C6H18Cl4N2Pd (P-1): theory against experiment

Volume. In the lab it is 10.49 Å³/atom (298 K, diffraction). Calculations give 9.93 Å³/atom with r2SCAN+rVV10.